First-principles data

When La2AuGe (space group Fm-3m) is calculated with HISS+SOC, the volume is 27.1 Å³ per atom.
We ran DFT-PBEsol on Zn$_{2}$SSe (space group P$\bar{4}$m2) and found that its volume is 20.7 Å³ per atom.
We ran r²SCAN+SOC on Cu$_{4}$CaAs$_{2}$ (space group R$\bar{3}$m) and found that its volume is 15.9 Å³ per atom.
We ran DFT-PBEsol on Mg3Zn2O5 (space group Immm) and found that its volume is 9.5 Å³ per atom.
We ran OFR2 on InAlCd$_{4}$Sr$_{2}$Si$_{2}$ (space group C2) and found that its volume is 23.3 Å³ per atom.
When SnGa$_{2}$MgN$_{4}$ (space group Pmm2) is calculated with DFT-r2SCAN, the volume is 12.7 Å³ per atom.
We ran DFT-PBEsol on Mo$_{10}$ScLa (space group I4/mmm) and found that its volume is 16.6 Å³ per atom.
When ZnPtSr$_{2}$ (space group Amm2) is calculated with DFT-PBEsol, the volume is 27.6 Å³ per atom.
When PbSi$_{3}$CGe$_{3}$ (space group Pmm2) is calculated with DFT-PBEsol, the volume is 20.2 Å³ per atom.
We ran DFT-HSE06 on L12 Pt$_{3}$Cr (space group Pm$\bar{3}$m) and found that its volume is 14.8 Å³ per atom. In the lab, Pt3Cr (Pm-3m) shows a volume of 14.52 Å³/atom (diffraction).
When TaMo5 (space group Cmmm) (+1% biaxial strain in the (001) plane) is calculated with DFT-HSE06, the volume is 16.0 Å³ per atom.
We ran DFT-r2SCAN on PdLaCa (space group I4mm) and found that its volume is 29.8 Å³ per atom.
When In5GaAs2Bi4 (space group C2) is calculated with HISS, the volume is 32.9 Å³ per atom.
When SnHf$_{2}$Sb$_{3}$ (space group P$\bar{4}$m2) is calculated with DFT-HSE06, the volume is 23.6 Å³ per atom.
When SrBa$_{2}$NSb (space group P4/mmm) is calculated with PET-MAD-S 1.6+D3(BJ) (machine-learned potential), the volume is 30.7 Å³ per atom.
When Ca$_{2}$SrSSe$_{2}$ (space group Immm) (biaxially strained by -3.6% in the (001) plane) is calculated with DFT-HSE06, the volume is 25.4 Å³ per atom.
When Nb$_{3}$Ta (space group P2/m) is calculated with DFT-PBEsol, the volume is 17.6 Å³ per atom.
When LaBrI$_{2}$ (space group Cmcm) (biaxially strained by -1.5% in the (010) plane) is calculated with HSE06+D3, the volume is 37.4 Å³ per atom.
We ran r²SCANh on Al3NP2 (space group P-4m2) (+1.5% uniaxial strain along [001]) and found that its volume is 16.5 Å³ per atom.
When Nb$_{2}$Ag$_{4}$TlKS$_{8}$ (space group Pm) is calculated with PBE0, the volume is 29.5 Å³ per atom.
We ran r²SCAN+rVV10 on Zr2SnS5Se (space group P3m1) and found that its volume is 23.3 Å³ per atom.
We ran DFT-r2SCAN on Sn$_{4}$S$_{2}$SeTe (space group C2/m) and found that its volume is 27.0 Å³ per atom.
We ran PET-MAD-S 1.6 (machine-learned potential) on Zn$_{3}$MgSe$_{4}$ (space group R3m) and found that its volume is 23.6 Å³ per atom.
When CuKO (space group I4/mmm) (biaxially strained by -3% in the (001) plane) is calculated with r²SCAN+D3(BJ), the volume is 18.2 Å³ per atom. In the lab, unstrained CuKO (I4/mmm) shows a volume of 19.82 Å³/atom (diffraction).